First-principles data

Formula  Symmetry  Case  Theory  Calculated band gap [eV]  experimental value
Lu2Si2O7  C2/m  -  TPSSh  5.92  optical gap = 7.15 eV (10 K, exciton peak in synchrotron VUV luminescence excitation)
Ag3Ti2  #12  -  HSE06  0.00  -
Pb4SSe3  R-3m  -  B3LYP  1.13  -
Cu2Pt3  #166  at 4 GPa  HSE06  0.00  -
AgYSSe  #35  -  r2SCAN+SOC  1.33  -
GaBNP  #26  -  PBEsol  0.28  -
B1 InN  -  -  LDA  0.17  InN (phase not stated): band gap = 0.7 eV (298 K, low doping, approximate)
Sn2NiCo  #164  -  PBEsol  0.00  -